Compound, Symmetry, Case, Method, Remark, Result, observed
As4S3O, No. 1, +3% (001) biaxial strain, LDA, -, volume 20.6 Å³ per atom, -
WAgNi4, No. 216, -, mBEEF, -, N(E) within ~0.2 eV of EF 0.945 states/eV per atom, -
MgZr6Al, No. 123, -, r²SCAN, -, N(E) within ~0.2 eV of EF 0.826 states/eV per atom, -
hcp In, No. 194, -, PET-OMat-S (machine-learned potential), -, volume 27.8 Å³ per atom, In (I4/mmm): volume 26.02 Å³/atom (diffraction)
ScAgSe2, No. 113, -, MS0, -, volume 22.0 Å³ per atom, -
CaAg2GeSi, No. 107, -, PBEsol, -, product of resistivity and electron mean free path in the ab plane 17.25 10⁻¹⁶ Ω m²; out-of-plane (c-axis) ρλ product 11.53 10⁻¹⁶ Ω m²; Hill-averaged Poisson ratio 0.301; isotropic aggregate VP 4.671 km s⁻¹; S-wave velocity of the polycrystalline material 2.493 km s⁻¹; Debye temperature from elastic constants 309.9 K, -
Zr2AuAg, P4/mmm, on the lattice of Zr2AuZn, PBEsol, -, product of resistivity and electron mean free path in the ab plane 5.317 10⁻¹⁶ Ω m²; out-of-plane (c-axis) ρλ product 8.295 10⁻¹⁶ Ω m², -
Ba2AgCu, R3m, -, PBEsol, without LO-TO splitting, highest Γ-point phonon frequency 152 cm^-1, -